CHGNet 0.3.0+D3(BJ) (machine-learned potential) gives laitakarite (Bi4Se3) (space group R-3m) (+2% biaxial strain in the (10-10) plane) a volume of 29.3 Å³ per atom. Experimentally, unstrained Bi4Se3 (R-3m) has a volume of 30.08 Å³/atom (diffraction).